Q: What does HSE06 give for La2YO3 in P-3m1 (+2.4% biaxial strain in the (0001) plane, other dimensions held)?
A: The calculated energy gap is 0.00 eV.

Q: What does PBEsol+DMFT give for Ti4AlGeN2 in P-6m2?
A: The calculated energy gap is 0.00 eV.

Q: What does evGW@r2SCAN give for Sr3Ti2SnO9 in P-3m1?
A: The calculated energy gap is 5.38 eV.

Task: estimate the evGW0@r2SCAN result for SrSnS2 in R-3m.
Answer: calculated energy gap 2.12 eV

Q: What does LDA give for BaInO6I in P312?
A: The calculated energy gap is 2.26 eV.

Q: What does HSE03 give for Ti4Mn in I4/m?
A: The calculated energy gap is 0.00 eV.

Task: estimate the HSE06 result for KRb3Cl4F4 in Amm2.
Answer: calculated energy gap 4.46 eV

Task: estimate the HSE06 result for Co3InAl2 in P4/mmm.
Answer: calculated energy gap 0.00 eV

Task: estimate the GW (G0W0 from PBEsol) result for Li2LaAlO4 in I-42m.
Answer: calculated energy gap 6.92 eV

Q: What does PBEsol give for In3Al2AsN2P2 in Cm?
A: The calculated energy gap is 0.00 eV.

Task: estimate the HSEsol result for InAlSb2 in R3m (+1.6% uniaxial strain along [11-20]).
Answer: calculated energy gap 0.85 eV

Q: What does PBE0 give for Bi2S2Te in C2/m (-0.75% uniaxial strain along [100])?
A: The calculated energy gap is 2.26 eV.

Q: What does DSH give for GaAl3N4 in P3m1 (-0.75% uniaxial strain along [0001])?
A: The calculated energy gap is 5.46 eV.
Measurements on GaAl3N4 (alloy, P63mc) find a band gap of 5.2 eV (film, doped, 295 K, photoluminescence).

Q: What does HSE06 give for Pd3Ir3GeSi2 in P-6?
A: The calculated energy gap is 0.00 eV.

Q: What does r2SCAN give for RbNa2CuO2 in I4/mmm (on the lattice of CsNa2CuO2)?
A: The calculated energy gap is 1.97 eV.

Q: What does HSEsol give for TiSiC2 in P-4m2 (ε_[110] = -1%, uniaxial)?
A: The calculated energy gap is 1.53 eV.